## rhombohedral Mg3Hg4Se2Te5 in No. 160
HSE06 hybrid DFT results
volume: 33 Å³ per atom

## C6Al2Cl10N2S4 in P-1, -1% uniaxial strain along [001]
rVV10 results
volume: 22 Å³ per atom
experiment: unstrained C6Al2Cl10N2S4 (P-1): volume 22.63 Å³/atom (293 K, diffraction)

## trigonal Ta2MoRu8Ni in No. 156
DFT (PBEsol) results
density of states within about 0.4 eV of the Fermi level: 1.122 states/eV per atom

## tetragonal Ag2Bi2ZrO4Se2 in No. 139
HSE06 hybrid DFT results
calculated band gap: 1.4 eV

## hexagonal Y3FeMg5 in No. 189
SevenNet-l3i5 (machine-learned potential) results
remark: not the ground state; doubtful: it relaxed to a cell whose proportions differ from the given one's by over 8%; without LO-TO splitting
top optical phonon: 264 cm⁻¹

## trigonal barium cobalt tantalate in No. 164
DFT (PBEsol) results
energy of formation: -2.8 eV per atom

## orthorhombic SrAg2Pt in No. 63
DFT (PBEsol) results
elastic Debye temperature: 195.2 K

## cubic Ag3SO4F in No. 215
r2SCAN meta-GGA results
lattice constant a: 4.988 Å
density: 5.868 g/cm³
mean distance to the nearest neighbour: 1.924 Å

## monoclinic KNaPuCl6 in No. 8, ε_biax = +2% in the (001) plane
r2SCAN meta-GGA results
net moment: 0.4 μB per atom

## monoclinic bismuth dioxide in No. 15
HSE06 hybrid DFT results
calculated band gap: 2.3 eV
experiment: optical gap 2.0 eV (monoclinic, powder, UV-Vis diffuse reflectance)

## TlHgF3 in Pm-3m
WC results
median energy of the optical transitions: 6.759 eV

## trigonal Sc2GaF9 in No. 164, under uniaxial strain of -2.4% in the [0001] direction
HSE06 hybrid DFT results
mean transverse strain: 0.957 %

## triclinic YAu3O6 in No. 2, constrained to the ScAu3O6 lattice
r2SCAN meta-GGA results
calculated smallest direct gap: 1.574 eV

## cubic BaSrCaRuO6 in No. 216
r2SCAN meta-GGA results
remark: not the ground state
density of states within about 0.2 eV of the Fermi level: 0.441 states/eV per atom
spin polarisation near the Fermi level: 100 %
largest spin moment on one atom: 1.206 μB

## orthorhombic MgIrRuFeC in No. 47
DFT (PBEsol) results
remark: not the ground state
longitudinal speed of sound in a polycrystal: 6.006 km/s
transverse speed of sound in a polycrystal: 3.410 km/s
elastic Debye temperature: 488.8 K

## hexagonal BaAu3Cu2 in No. 191, constrained to the BaPt3Cu2 lattice
HSE06 hybrid DFT results
calculated band gap: 0.0 eV